Calculated properties

## LiCaHSnO4 (P21, monoclinic)
PBEsol results
formation enthalpy: -2.01 eV atom⁻¹

## Ni2Au2In3Sn3 (P3m1, trigonal), +1.6% equibiaxial strain in (10-10), other strain components zero
rSCAN results
DOS within ~0.2 eV of EF: 0.324 states/eV per atom

## LiBeBi (P4/nmm, tetragonal)
PBEsol results
directionally averaged hole effective mass (harmonic mean): 0.157 m_e

## sodalite-type Ca4Al6O13, (001) plane strained biaxially by -2%
PBE results
electron band mass: 0.46 m_e

## Rb3Bi (Fm-3m), at 2 GPa
WC results
directionally averaged hole effective mass (harmonic mean): 0.690 m_e

## CrVO4 (Imma, orthorhombic)
rSCAN results
remark: doubtful: it includes the strain energy of another functional's geometry
total-energy difference E − E_Cmmm: 5.54 meV/atom

## PtPd2NiSi4 (Pm, monoclinic), (001) plane strained biaxially by +0.75%
PBE results
volume: 14.6 A^3/atom

## vacancy-ordered double perovskite Rb2SnBr6 (Fm-3m), +1% biaxial strain in the (110) plane, other dimensions held
HSE06@PBE results
calculated Eg: 2.35 eV

## MgZnO2 (R3m, rhombohedral)
PBE results
directionally averaged hole effective mass (harmonic mean): 0.752 m_e

## GeBi2Te4, sheet, -0.8% biaxial strain in its plane
MACE-MPA-0 (machine-learned potential) results
E(ε) − E(0): 0.838 meV/atom
mean normal membrane stress (tension positive): -0.718 N/m

## MgO2 (R-3m, rhombohedral)
RPBE results
total-energy difference E − E_Pa-3: 57.69 meV/atom

## wurtzite SiGe, +2.4% [11-20] uniaxial strain
PBEsol results
volume: 21.7 A^3/atom

## ScBN2 (P3m1, trigonal), pressure: 4 GPa
GW (G0W0@PBE) results
calculated Eg: 2.85 eV

## TaNbCN (P-6)
PET-OMat-S (machine-learned potential) results
remark: without LO-TO splitting
highest optical phonon frequency at Γ: 773 1/cm

## Ti2V2Si3Ge (Pmmm, orthorhombic)
PBE results
volume: 14.2 A^3/atom

## W3Mo2Si10 (C2/m, monoclinic), -1% [001] uniaxial strain
PBEsol results
DOS within ~0.4 eV of EF: 0.123 states/eV per atom
E(ε) − E(0): 1.840 meV/atom
uniaxial stress σ (positive in tension): -4.311 GPa

## AgCuS (Cmcm, orthorhombic), +3% equibiaxial strain in (001), other strain components zero
PBE results
E(ε) − E(0): 14.24 meV/atom
average in-plane stress (tensile positive): 3.774 GPa

## TlGaSeTe (P-3m1)
optB86b-vdW results
formation enthalpy: -0.19 eV atom⁻¹

## In4As3P (P-43m, cubic)
r2SCAN results
calculated smallest direct gap: 0.305 eV

## TlNi3F7 (Imma, orthorhombic)
PBE+U results
volume: 13.2 A^3/atom

## TaW7 (P2/m), -1.5% uniaxial strain along [001]
EAM (force field) results
E(ε) − E(0): 4.276 meV/atom
uniaxial stress σ (positive in tension): -5.695 GPa

## Cr3CuN (P-4m2), on the lattice of Cr3AgN
r2SCAN results
DOS within ~0.4 eV of EF: 0.444 states/eV per atom
largest single-site spin moment (m_max): 2.706 Bohr magnetons

## Mn2GaAlGe2 (P4mm), -2.4% biaxial strain in the (110) plane
PBE results
remark: doubtful: it includes the strain energy of another functional's geometry
E(ε) − E(0): 35.80 meV/atom

## Cs2AgBiBr6 (I4/mmm)
PBEsol results
a-axis length: 7.922 Å
c: 11.18 Å
crystal density: 5.028 g cm⁻³
mean nearest-neighbour distance: 3.004 Å

## 2H-ZnS
PBE results
remark: without LO-TO splitting
highest optical phonon frequency at Γ: 321 1/cm
expt.: ZnS (F-43m): highest zone-centre phonon = 276.9 cm⁻¹ (inelastic neutron scattering at room temperature)

## Ta3Ru2Rh2Co5 (Pmm2), +3% biaxial strain in the (001) plane, other dimensions held
PBE results
remark: doubtful
E(ε) − E(0): 37.34 meV/atom

## FeCoPdNi (Pmmm, orthorhombic)
PBE results
net magnetic moment μ: 1.40 Bohr magnetons per atom
expt.: Fe0.25Co0.25Ni0.25Pd0.25 (alloy, Fm-3m): saturation moment per atom = 1.478 μB (magnetization isotherm at 50 K)

## Zr4Al2CN (P-3m1, trigonal)
WC results
DOS within ~0.4 eV of EF: 0.376 states/eV per atom

## Mo4S3Se4Te (Cm), +1.6% uniaxial strain along [010]
r2SCAN+D3(BJ) results
a-axis length: 26.47 Å
b: 3.331 Å
c: 5.651 Å
crystal density: 6.301 g cm⁻³
mean nearest-neighbour distance: 2.469 Å
minimum first-shell distance around Se: 2.512 Å

## GaAlO3 (R-3c, rhombohedral)
HSE06@PBE results
calculated smallest direct gap: 4.509 eV
expt.: GaAlO3 (alloy, R-3c): band gap = 6.45 eV (film, XPS energy-loss onset)

## Ta2GeSi3 (C2)
LDA results
DOS within ~0.2 eV of EF: 0.334 states/eV per atom

## 2H-SiC, (0001) plane strained biaxially by -1.5%
HSE06@PBE results
calculated smallest direct gap: 5.294 eV
expt.: unstrained SiC (cubic, F-43m): smallest direct gap = 6.0 eV (300 K)